At the MACE-MPA-0 (machine-learned potential) level, ordered Sn0.25Ge0.375Si0.375 (Cm) (under uniaxial strain of -2% in the [100] direction) shows an energy relative to the unstrained structure of 3.104 meV/atom and a uniaxial stress σ (positive in tension) of -2.015 GPa.
According to r2SCAN, BiCuSeO (P4/nmm) (at a pressure of 5 GPa) has a calculated E_g (direct) of 0.895 eV.
According to PET-OMat-S+D3(BJ) (machine-learned potential), rhombohedral Bi2Se3 (remark: without LO-TO splitting) has a highest phonon wavenumber at q = 0 (without LO–TO splitting) of 177 cm⁻¹. As measured, it has a highest zone-centre phonon of 174 cm⁻¹ (rhombohedral, Raman spectroscopy).
At the PBE+D3(BJ) level, KAgSnF6 (F-43m) shows a bulk modulus K of 37 GPa.
At the PET-OMat-S (machine-learned potential) level, L12 Pt3Ga (+1.5% strain along [111], no Poisson relaxation) shows an energy relative to the unstrained structure of 3.251 meV/atom and a uniaxial stress σ (positive in tension) of 4.399 GPa.
At the PBEsol level, B2NP (Cm) (-1.5% biaxial strain in the (001) plane) shows a longest B–neighbour distance in the first coordination sphere of 1.935 angstrom and a lattice strain Δd/d_0 of the (001) planes of 0.608 %.
According to PBEsol, ZrCd (P4/nmm) has a ΔH_f of -0.1 eV/atom.
At the PBE level, BaFeSnTe4 (I-4) shows a volume per atom of 38 Å³ per atom.
At the GW (G0W0 from PBEsol) level, HfGeO4 (Cmmm) ((001) biaxial strain, ε = +3%) shows a calculated E_g (direct) of 3.427 eV.
According to PW91, MoWO5 (Amm2) (remark: doubtful: it includes the strain energy of another functional's geometry) has a ΔH_f of -2.2 eV/atom.
At the PBEsol level, BaPbH6 (R-3m) shows a lowest ω_opt(Γ) (< 0 if imaginary) of -193.9 cm⁻¹.
At the PW91 level, ZrMoN2 (P-6m2) shows a density of states within about 0.2 eV of the Fermi energy of 0.523 states/eV per atom and a mean carrier speed at the Fermi energy of 2.615 10⁵ m/s.